Gd2NiAu (Fm-3m) by DFT-PBE -> atomic volume 22 Å^3/atom
Tl4Ti3F13 (P1) by r2SCAN+U -> atomic volume 17 Å^3/atom
MgCd2Tl (Fm-3m) by DFT-r2SCAN -> atomic volume 24 Å^3/atom
BaBeSi2O6 (Cc) by DFT-r2SCAN -> atomic volume 12 Å^3/atom
CaSc2TiS6 (C2/m) by r2SCAN+D3 -> atomic volume 22 Å^3/atom
Cs2NaVF6 (R-3m) by r2SCAN+U -> atomic volume 17 Å^3/atom
U9B2N9 (C2/m) by DFT-r2SCAN -> atomic volume 14 Å^3/atom
ordered KMg0.5Hg0.5Cl3 (Fm-3m) by r2SCAN+rVV10 -> atomic volume 26 Å^3/atom
Fe4RuRh3 (Cmmm) by DFT-r2SCAN -> atomic volume 13 Å^3/atom
beta-NiO(OH) by r2SCAN+U -> atomic volume 8 Å^3/atom
Hg2Ti5O12 (P-4) by DFT-PBE -> atomic volume 47 Å^3/atom
CePt4In (F-43m) by DFT-r2SCAN -> atomic volume 18 Å^3/atom
LiAgMgS2 (Pbcn) by DFT-PBE -> atomic volume 22 Å^3/atom
TlInTeSe (Cm) by rev-vdW-DF2 -> atomic volume 34 Å^3/atom
La2PdPtBi2 (I-42d) by DFT-HSE06 -> atomic volume 27 Å^3/atom
TlAgAlF5 (Amm2) by DFT-r2SCAN -> atomic volume 16 Å^3/atom
MgCd(N3)4 (I-4) by DFT-r2SCAN -> atomic volume 48 Å^3/atom
orthorhombic perovskite LaMnO3 by r2SCAN+U+rVV10 -> atomic volume 12 Å^3/atom; vs experiment: volume 12.24 Å³/atom (diffraction)
Co3Sb4O6F6 (I-43m) by DFT-PBE -> atomic volume 15 Å^3/atom; vs experiment: volume 14.38 Å³/atom (293 K, diffraction)
La3Pd3GaP2 (P63/mmc) by DFT-r2SCAN -> atomic volume 22 Å^3/atom
Mg4Pd5 (I4/mmm) by DFT-r2SCAN -> atomic volume 16 Å^3/atom
CdCrO3(SO4) (P21) by DFT-r2SCAN -> atomic volume 16 Å^3/atom
ZrRuGe (Ima2) by DFT-r2SCAN -> atomic volume 16 Å^3/atom
A15 Nb3Si by DFT-PBE -> atomic volume 17 Å^3/atom; vs experiment: Nb3Si (Pm-3m): volume 18.79 Å³/atom (diffraction)